DFT results

pyrite-type FeF₂
functional: HSEsol
calculated largest gap near EF: 3.104 eV
calculated highest occupied to lowest unoccupied eigenvalue gap: 3.104 eV
max. atomic spin moment ms: 3.750 μ_B
lab value: FeF2 (rutile, P42/mnm): ordered moment = 4.05 μB (powder, for Fe, neutron diffraction)

K₂CuAgHf₂S₆ in Amm2
functional: PET-OMat-S (machine-learned potential)
bulk elastic modulus: 38 GPa